Simulation summary

fluorite-type barium dibromide in No. 225
functional: vdW-DF
V/N: 39.4 A^3/atom
experiment: BaBr2 (Pnma): volume = 33.90 Å³/atom (diffraction)

HgMg₂S₂Se in No. 160
functional: PBEsol
V/N: 24.6 A^3/atom

PdCu2 in I4/mmm
functional: PBEsol
V/N: 12.4 A^3/atom

Li₂Al₂SSe₃ in No. 5
functional: MACE-MPA-0 (machine-learned potential)
V/N: 22.8 A^3/atom

Mg2Zn3S4Te in R3m
functional: BLYP+D3
V/N: 23.0 A^3/atom

cadmium pyrovanadate in No. 12
functional: PET-OMAD-S (machine-learned potential)
V/N: 14.0 A^3/atom
experiment: Cd2V2O7 (P-1): volume = 12.79 Å³/atom (296 K, diffraction)

Heusler ScAu₂Al
functional: PET-OMAD-S (machine-learned potential)
V/N: 17.2 A^3/atom

chalcopyrite-type zinc tin antimonide, ε_[110] = -1%, uniaxial
functional: SOGGA
V/N: 30.6 A^3/atom

Mg3Cu2In in P4/mmm, +1.5% biaxial strain in the (001) plane
functional: PBEsol
V/N: 17.5 A^3/atom

Ta2B in R3m
functional: PBEsol
V/N: 13.8 A^3/atom
experiment: Ta2B (I4/mcm): volume = 13.56 Å³/atom (diffraction)

CaZn in No. 63
functional: PBEsol
V/N: 25.2 A^3/atom

bismuth oxysulphide in No. 15
functional: PBEsol
V/N: 18.6 A^3/atom